Calculated properties

Compound & Space group & Case & Functional & Result & lab value \\
\hline
hexagonal TiB$_2$ & - & - & PET-OMAD-S (machine-learned potential) & bulk modulus 242 GPa & bulk modulus 260 GPa (powder, high-pressure X-ray diffraction) \\
Al2ZnGeO6 & R3 & on the lattice of Sc2ZnGeO6 & HISS+SOC & lowest optical phonon at the zone centre (negative if imaginary) 59.11 cm⁻¹ & - \\